Calculated properties

LAK run on palladium(II) selenide (PdSe) (space group P63/mmc) finished: ΔHf = -0.2 eV atom⁻¹
PBEsol run on Ge2 Sb2 Se1 Te4 (space group Cm), -1.6% equibiaxial strain in (001) finished: a = 12.93 Å, lattice parameter b = 5.843 Å, length of lattice vector c = 9.353 Å, ρ = 6.405 g/cm³, average nearest-neighbor distance ⟨dNN⟩ = 2.783 Å, shortest Sb–neighbor distance in the first coordination shell = 2.897 Å
PET-OMat-S (machine-learned potential) run on ordered In0.5Ga0.5N (space group P3m1), P = 6 GPa finished: average volume per atom = 13 A^3/atom
r2SCAN run on chalcopyrite copper gallium diselenide, P = 1 GPa finished: average volume per atom = 22 A^3/atom [experiment: CuGaSe2 (I-42d) at ambient pressure: volume = 21.76 Å³/atom (293 K, diffraction)]
MACE-MPA-0 (machine-learned potential) run on Co2 Fe2 Mn1 Ni1 (space group P4/mmm) finished: wavenumber of the lowest-lying optical phonon at the Brillouin zone centre (negative if imaginary) = 135.9 1/cm
GW (G0W0@PBE) run on ordered Sn0.25Si0.75 (space group R3m) finished: calculated energy band gap = 0.6 eV
WC run on Co1 Ge1 Ni1 Si1 (space group Pmm2), +2.4% axial strain along [001] at fixed cross-section finished: N(E) within ~0.2 eV of EF = 0.534 states/eV per atom, mean Fermi velocity ⟨vF⟩ = 3.083 10⁵ m/s
GW (G0W0@PBE) run on C1 Ge1 O4 (space group F-43m) finished: calculated minimum vertical band gap = 6.853 eV
PBE run on Ga6 S1 Se5, sheet finished: calculated energy band gap = 2.3 eV
PBE+D3(BJ) run on Ge2 N4 Si1 (space group Pm), under biaxial strain of +3% in the (001) plane, other dimensions fixed finished: hole effective mass (harmonic mean over directions) = 1.326 m_0
PBE run on Ca2 Cd1 Ge1 (space group Fmmm), -1% [001] uniaxial strain finished: longest center-to-vertex distance in the Ge coordination polyhedron = 3.260 Å, mean strain normal to the load axis = 0.237 %
LDA run on MnCo3 (space group Pm-3m) (remark: doubtful) finished: average volume per atom = 10 A^3/atom
vdW-DF-C09 run on MoSi2-type Hf2Cu (space group I4/mmm), +1.6% biaxial strain in the (001) plane finished: average volume per atom = 18 A^3/atom [experiment: unstrained Hf2Cu (I4/mmm): volume = 18.64 Å³/atom (diffraction)]
PBEsol run on Ca3TiCAs2 (space group P-6m2) finished: N(E) within ~0.2 eV of EF = 1.059 states/eV per atom
PBEsol run on Nb3 W2 (space group Fmmm), under biaxial strain of +2% in the (001) plane, other dimensions fixed finished: calculated energy band gap = 0.0 eV
r2SCAN run on ZrTiV2Co4Si4 (space group Pm), +2% biaxial strain in the (001) plane, other dimensions held finished: N(E) within ~0.4 eV of EF = 0.736 states/eV per atom, total energy per atom referenced to zero strain = 14.19 meV/atom, average in-plane stress (tensile positive) = 8.433 GPa